{"formula": "orthorhombic Y2Ni3B6", "sg": "Cmmm", "xc": "DFT (PBE)", "elastic shear modulus [GPa]": 136, "elastic modulus (E) [GPa]": 328}
{"formula": "hexagonal TiNiAl", "sg": "P-62m", "xc": "r2SCAN meta-GGA", "elastic shear modulus [GPa]": 77.9, "elastic modulus (E) [GPa]": 201}
{"formula": "orthorhombic YIr2B2", "sg": "Fddd", "xc": "DFT (PBE)", "elastic shear modulus [GPa]": 47.4, "elastic modulus (E) [GPa]": 132}
{"formula": "Zr2N2S", "sg": "P63/mmc", "xc": "r2SCAN meta-GGA", "elastic shear modulus [GPa]": 77, "elastic modulus (E) [GPa]": 202}
{"formula": "BaB6", "sg": "Pm-3m", "experimental value": "Young's modulus = 385.4 GPa (293 K)", "xc": "r2SCAN meta-GGA", "elastic shear modulus [GPa]": 139, "elastic modulus (E) [GPa]": 319}
{"formula": "monoclinic RbAgHfTe3", "sg": "P2_1/m", "xc": "r²SCAN+rVV10", "elastic shear modulus [GPa]": 14, "elastic modulus (E) [GPa]": 35}
{"formula": "orthorhombic VNiSi", "sg": "Pnma", "xc": "r2SCAN meta-GGA", "elastic shear modulus [GPa]": 98.4, "elastic modulus (E) [GPa]": 247}
{"formula": "monoclinic Cr2TiO5", "sg": "C2/c", "xc": "r2SCAN meta-GGA", "elastic shear modulus [GPa]": 112, "elastic modulus (E) [GPa]": 285}
{"formula": "hexagonal LaAuSn", "sg": "P-6m2", "xc": "r2SCAN meta-GGA", "elastic shear modulus [GPa]": 21, "elastic modulus (E) [GPa]": 56}
{"formula": "tetragonal Ra4Ba2Au3As3", "sg": "I4/mmm", "xc": "r²SCAN+rVV10", "elastic shear modulus [GPa]": 24, "elastic modulus (E) [GPa]": 59}
{"formula": "hexagonal LuZnAl", "sg": "P6_3mc", "xc": "r2SCAN meta-GGA", "elastic shear modulus [GPa]": 68.6, "elastic modulus (E) [GPa]": 161}
{"formula": "tetragonal CoNiAl2", "sg": "P4/mmm", "xc": "r2SCAN meta-GGA", "elastic shear modulus [GPa]": 104, "elastic modulus (E) [GPa]": 262}
{"formula": "tetragonal BaCaRe2N4", "sg": "P4/mmm", "xc": "r2SCAN meta-GGA", "elastic shear modulus [GPa]": 95.2, "elastic modulus (E) [GPa]": 234}
{"formula": "tetragonal CaCo2P2", "sg": "I4/mmm", "xc": "r2SCAN meta-GGA", "elastic shear modulus [GPa]": 87, "elastic modulus (E) [GPa]": 202}
{"formula": "rhombohedral PbAl2Sb2O7", "sg": "R32", "xc": "r2SCAN meta-GGA", "elastic shear modulus [GPa]": 24, "elastic modulus (E) [GPa]": 65}
{"formula": "KLaGeS4", "sg": "P21", "xc": "r2SCAN meta-GGA", "elastic shear modulus [GPa]": 13, "elastic modulus (E) [GPa]": 32}
{"formula": "tetragonal CaRh2Ge2", "sg": "I4/mmm", "xc": "r2SCAN meta-GGA", "elastic shear modulus [GPa]": 63, "elastic modulus (E) [GPa]": 160}
{"formula": "zircon-type NdVO4", "xc": "r²SCAN+rVV10", "elastic shear modulus [GPa]": 42, "elastic modulus (E) [GPa]": 114}
{"formula": "hexagonal MgFeNi2B2", "sg": "P6_2", "xc": "r2SCAN meta-GGA", "elastic shear modulus [GPa]": 89, "elastic modulus (E) [GPa]": 231}
{"formula": "MgInBr3", "sg": "Pnma", "xc": "r²SCAN+rVV10", "elastic shear modulus [GPa]": 12, "elastic modulus (E) [GPa]": 30}
{"formula": "orthorhombic NaTlS3", "sg": "Cmc2_1", "case": "spin-restricted", "xc": "r²SCAN+rVV10", "elastic shear modulus [GPa]": 12, "elastic modulus (E) [GPa]": 31}
{"formula": "LaZnSb2", "sg": "P4/nmm", "xc": "r2SCAN meta-GGA", "elastic shear modulus [GPa]": 18, "elastic modulus (E) [GPa]": 49}
{"formula": "B1 PbS", "experimental value": "shear modulus = 27.9 GPa (isotropic average of measured elastic constants), Young's modulus = 70.2 GPa (300 K, from measured sound speeds, ultrasonic pulse-echo)", "xc": "r2SCAN meta-GGA", "elastic shear modulus [GPa]": 32, "elastic modulus (E) [GPa]": 81}
{"formula": "hexagonal Sc2SnB2", "sg": "P-6m2", "case": "spin-restricted", "xc": "DFT (PBE)", "elastic shear modulus [GPa]": 85, "elastic modulus (E) [GPa]": 205}